Calculations on orthorhombic Ag3P (Pmm2) with DFT-LDA (remark: doubtful) yield a ⟨v_F⟩ of 7.407 10⁵ m/s.
Calculations on hexagonal TiN (P63/mmc) (in the unit cell of ZrN) with DFT-LDA (remark: doubtful) yield a ⟨v_F⟩ of 2.876 10⁵ m/s.
Calculations on hexagonal HfN (P63/mmc) (-2% (0001) biaxial strain) with GGA-PBE (remark: doubtful) yield a ⟨v_F⟩ of 5.173 10⁵ m/s.
With DFT-LDA, we obtain for rhombohedral Hf2SiO (R-3m) a ⟨v_F⟩ of 3.695 10⁵ m/s.
With GGA-PBE, we obtain for rocksalt EuS (Fm-3m) a ⟨v_F⟩ of 1.458 10⁵ m/s and a maximum site-projected spin moment of 6.564 μ_B.
With rSCAN, we obtain for hexagonal SnPbAs2 (P-6m2) (in the unit cell of PbSnSb2) a ⟨v_F⟩ of 5.939 10⁵ m/s.
With PBEsol+D3(BJ), we obtain for tetragonal Bi2SnCa (P4/mmm) (remark: doubtful) a ⟨v_F⟩ of 7.768 10⁵ m/s.
With WC, we obtain for rhombohedral HfSiGe2 (R3m) a ⟨v_F⟩ of 2.129 10⁵ m/s.
Calculations on trigonal TlAuAsCl (P3m1) (external pressure of 1 GPa) with DFT-LDA (remark: doubtful) yield a ⟨v_F⟩ of 3.231 10⁵ m/s.
Calculations on rhombohedral AgSbTe2 (R-3m) with GGA-PBE (remark: doubtful) yield a ⟨v_F⟩ of 6.273 10⁵ m/s.
With SCAN, we obtain for NiAs-type ScTe (P63/mmc) (+1% biaxial strain in the (0001) plane) (remark: doubtful) a ⟨v_F⟩ of 3.819 10⁵ m/s.
With GGA-PBE, we obtain for L12 Ni3Ge (in the unit cell of Ni3Mn) a ⟨v_F⟩ of 1.665 10⁵ m/s and a maximum site-projected spin moment of 0.000 μ_B.
With GGA-PBEsol, we obtain for tetragonal Bi2GaTl (P4/mmm) (+1.6% uniaxial strain parallel to [100]) (remark: doubtful) a ⟨v_F⟩ of 6.372 10⁵ m/s and a total energy per atom referenced to zero strain of -0.574 meV/atom.
With DFT-LDA, we obtain for monoclinic Se (C2/m) (external pressure of 1 GPa) a ⟨v_F⟩ of 5.657 10⁵ m/s.
Calculations on Mn2PBr (P3m1) with rev-vdW-DF2 yield a ⟨v_F⟩ of 1.750 10⁵ m/s and a maximum site-projected spin moment of 3.477 μ_B.
With GGA-PBEsol, we obtain for hexagonal TiZrN2 (P-6m2) (initial space group P-6m2) (remark: doubtful) a ⟨v_F⟩ of 4.263 10⁵ m/s.
Calculations on hexagonal BaAs2 (P6/mmm) (in the unit cell of BaSi2) with PW91 (remark: doubtful) yield a ⟨v_F⟩ of 6.217 10⁵ m/s.
With rev-vdW-DF2, we obtain for hexagonal WTiN2 (P-6m2) a ⟨v_F⟩ of 2.434 10⁵ m/s.
Calculations on hexagonal AuSn (P63/mmc) with r2SCAN+SOC (remark: doubtful) yield a ⟨v_F⟩ of 8.303 10⁵ m/s.
Calculations on tetragonal Ru2TaTi (P4/mmm) with AM05 yield a ⟨v_F⟩ of 3.156 10⁵ m/s.
With GGA-PBE, we obtain for tetragonal ZnAg (P4/mmm) (remark: doubtful: the k-mesh, or the interpolation on it, may be too coarse) a ⟨v_F⟩ of 14.54 10⁵ m/s and a total energy with respect to the CsCl structure type of -3.04 meV/atom.
Calculations on HfZrN2 (P-6m2) with rSCAN (remark: doubtful) yield a ⟨v_F⟩ of 4.809 10⁵ m/s.
With GGA-PBEsol, we obtain for HfRuN2 (P3m1) (on the lattice of HfNbN2) a ⟨v_F⟩ of 2.319 10⁵ m/s.
Calculations on L21 SnCo2Ti with GGA-PBEsol yield a ⟨v_F⟩ of 2.738 10⁵ m/s and a maximum site-projected spin moment of 1.011 μ_B. In the lab, it shows an ordered moment of 1.03 μB (for Co, Moment per Co).
With PBE+D3(BJ), we obtain for orthorhombic AlGa (Aem2) (remark: doubtful) a ⟨v_F⟩ of 6.989 10⁵ m/s.
With GGA-PBE, we obtain for Au2PdIn (P3m1) (remark: doubtful) a ⟨v_F⟩ of 7.604 10⁵ m/s.
Calculations on L12 Ni3Si with LAK yield a ⟨v_F⟩ of 1.671 10⁵ m/s.
Calculations on monoclinic SiGe (P2/c) with GGA-PBEsol (remark: doubtful) yield a ⟨v_F⟩ of 10.89 10⁵ m/s.
Calculations on PtTe2 (P-3m1) with r2SCAN+rVV10 (remark: doubtful) yield a ⟨v_F⟩ of 5.259 10⁵ m/s.
Calculations on tetragonal InAl (P4/mmm) (+4.5% uniaxial strain parallel to [001]) with GGA-PBE (remark: doubtful) yield a ⟨v_F⟩ of 13.58 10⁵ m/s and a total energy per atom referenced to zero strain of 6.841 meV/atom.
Calculations on SbSe3 (P4/mmm) with GGA-PBE (remark: doubtful) yield a ⟨v_F⟩ of 10.53 10⁵ m/s.
Calculations on L10 AgAu (P4/mmm) with MS2 (remark: doubtful) yield a ⟨v_F⟩ of 11.82 10⁵ m/s.